1. ordered Sn0.25Ge1.75C (P3m1, No. 156), -0.5% uniaxial strain parallel to [11-20]: HSE06 mean atomic volume 15.8 Å3/atom
2. BaAgAl2 (R-3m, No. 166): PET-OMat-S (machine-learned potential) elastic stiffness coefficient c44 17.23 GPa, Poisson's ratio (Voigt–Reuss–Hill average) 0.270, vL (polycrystal) 3.873 km/s, polycrystalline shear wave velocity 2.174 km/s, elastic Debye temperature θD 239.2 K
3. V4NiPd (P2/m, No. 10): HSE06 density of states within about 0.4 eV of the Fermi energy 0.722 states/eV per atom, highest Gamma-point phonon wavenumber of the calculated cell 326.5 cm⁻¹, energy of mixing ΔE_mix (reference states: V2Pd and V2Ni, both in space group Fmmm) 1.437 meV atom⁻¹
4. La2AgAuIn2Ga4 (C2), +1.6% biaxial strain in the (001) plane: r2SCAN density of states within about 0.2 eV of the Fermi energy 0.279 states/eV per atom, direction-averaged in-plane stress σip (positive for tension) 2.144 GPa
5. dizirconium silicide (I4/mcm, No. 140), -0.8% biaxial strain parallel to (001): PBEsol mean atomic volume 18.7 Å3/atom; vs observed: unstrained Zr2Si (I4/mcm): volume 19.29 Å³/atom (diffraction)
6. RbNa2SbO4 (I-42m, No. 121), +1% biaxial strain parallel to (001): mTASK calculated band gap Eg 5.15 eV
7. RhAuCuZn (Pmmm, No. 47): r2SCAN density of states within about 0.2 eV of the Fermi energy 0.537 states/eV per atom, average Fermi velocity 4.260 10⁵ m/s, free-carrier plasma energy averaged over all directions 5.275 eV, product of resistivity and electron mean free path, averaged over directions 10.48 10⁻¹⁶ Ω m²
8. WZrTa2Ge2 (I4mm, No. 107): r2SCAN+SOC mean atomic volume 17.5 Å3/atom